GGA-PBE run on Ca3Ni4Ga4 (I-43m) finished: cell volume per atom = 18.4 Å³ per atom
PET-OMat-S (machine-learned potential) run on theta-Al2O3, +3% equibiaxial strain in (001) finished: cell volume per atom = 10.1 Å³ per atom; vs observed: unstrained Al2O3 (C2/m): volume 9.37 Å³/atom (diffraction)